DFT results

| Compound | Space group | lab value | Method | Remark | E_form [eV atom⁻¹] |
|---|---|---|---|---|---|
| AlGaO3 | R3c | - | DFT-PBE | doubtful: it includes the strain energy of another functional's geometry | -2.4 |
| Ga3Os | P4_2/mnm | formation enthalpy -110 kJ/mol (298 K, direct synthesis calorimetry) | SevenNet-l3i5 (machine-learned potential) | - | -0.3 |
| Cd3TeSSe | Cm | - | SevenNet-l3i5 (machine-learned potential) | - | -0.6 |
| CoNiPt2 | Cmmm | - | rVV10 | doubtful: it includes the strain energy of another functional's geometry | 0.0 |
| ordered YAl0.5Ga0.5O3 | R-3 | - | DFT-PBE | - | -3.0 |
| Fe3Ni2 | R-3m | - | PET-OMat-S (machine-learned potential) | - | 0.0 |
| BiP4SbSn2Sr4 | I4mm | - | DFT-PBE | - | -0.7 |
| NiSi2 | Fm-3m | formation enthalpy -85.8 kJ/mol | DFT-PBE | doubtful: it includes the strain energy of another functional's geometry | -0.3 |
| ordered CdTe0.75Se0.25 | P6_3mc | - | DFT-r2SCAN | doubtful: it includes the strain energy of another functional's geometry | -0.6 |
| SrCa2Ga3Ge3H3 | R3 | - | DFT-PBEsol | - | -0.5 |
| LiCoAs | P4/nmm | - | DFT (LDA) | doubtful: it includes the strain energy of another functional's geometry | -0.6 |
| BiLi2Rh4Zr | R-3m | - | DFT (LDA) | - | -0.5 |
| ZrO2 | P42/nmc | ZrO2 (phase not stated): formation enthalpy -1101.3 kJ/mol (298 K) | DFT-r2SCAN | doubtful: it includes the strain energy of another functional's geometry | -3.8 |
| Cs6ZnSe4 | P63mc | - | PET-OMat-S (machine-learned potential) | - | -1.1 |
| Bi2GeTe4 | R-3m | formation enthalpy -114 kJ/mol | DFT (LDA) | - | -0.2 |
| ordered FeS0.5Se0.5 | P4mm | - | MACE-MPA-0 (machine-learned potential) | doubtful: it includes the strain energy of another functional's geometry | -0.4 |